DFT results

| compound | space group | system | method | remark | result | experiment |
|---|---|---|---|---|---|---|
| CaCd | Pnma, orthorhombic | - | HSE06 hybrid DFT | - | volume 30.8 Å³/atom | - |
| Rb₂SrCdSb₂ | P4̄m2, tetragonal | - | PET-OMAD-S (machine-learned potential) | - | elastic constant C44 7.58 GPa; Poisson's ratio (Hill average) 0.278; longitudinal speed of sound in a polycrystal 2.686 km/s; transverse speed of sound in a polycrystal 1.490 km/s; elastic Debye temperature 147.7 K | - |
| La₂AsSe | C2/c, monoclinic | - | r2SCAN meta-GGA | - | density of states within about 0.4 eV of the Fermi level 0.417 states/eV per atom; energy relative to the Pmmn order -4.646 meV/atom | - |
| CoCuP | F-43m | on the lattice of CoCuAs | optPBE-vdW | doubtful | shear modulus (Hill average) 36.69 GPa; Young's modulus (Hill average) 92.90 GPa; elastic constant C11 108.0 GPa; elastic constant C12 45.29 GPa; elastic constant C44 40.72 GPa; Poisson's ratio (Hill average) 0.266 | - |
| Ge₅Si₂ | R3m, rhombohedral | at 4.5 GPa | SevenNet-l3i5 (machine-learned potential) | - | volume 21.5 Å³/atom | - |
| Ge3TeSSe4 | P3m1 | on the lattice of Pt3TeSSe4 | MN15-L | - | density of states within about 0.2 eV of the Fermi level 0.279 states/eV per atom | - |
| ordered Pd₅Se₀.₅S₃.₅ | P1, triclinic | - | optB88-vdW | - | density of states within about 0.4 eV of the Fermi level 0.447 states/eV per atom | - |
| HgMg3S4 | R3m | - | PET-OMat-S (machine-learned potential) | - | bulk modulus 53 GPa | - |
| AgCu5 | P-62m | - | r2SCAN meta-GGA | - | density of states within about 0.2 eV of the Fermi level 0.298 states/eV per atom | - |
| AuCu3 | I4/mmm | - | DFT (PBEsol) | - | volume 12.8 Å³/atom | AuCu3 (Pm-3m): volume 13.08 Å³/atom (diffraction) |
| CsAs₄N₃O₆ | P6/mmm, hexagonal | +1.8% shear, axes [11̄00] and [112̄0] | mBJ | doubtful | hole mass (harmonic mean over directions) 2.774 m_e | - |
| V5Ir4Pd | P4/mmm | - | optPBE-vdW | - | density of states within about 0.2 eV of the Fermi level 1.140 states/eV per atom | - |
| Fe₆AlGe | P4/mmm, tetragonal | - | HSE06 hybrid DFT | - | net moment 2.10 μB/atom | - |
| YRu₂Cd₃ | P6/mmm, hexagonal | at 10 GPa | HSE06 hybrid DFT | - | density of states within about 0.2 eV of the Fermi level 0.721 states/eV per atom | - |
| MoSn₃Te₈ | P3m1, trigonal | - | rev-vdW-DF2 | - | spin polarisation near the Fermi level 9.79 % | - |
| CsNiRhCl₆ | P3̄1m, trigonal | +1.5% shear, axes [112̄0] and [11̄00] | r2SCAN meta-GGA | - | largest spin moment on one atom 1.432 μB | - |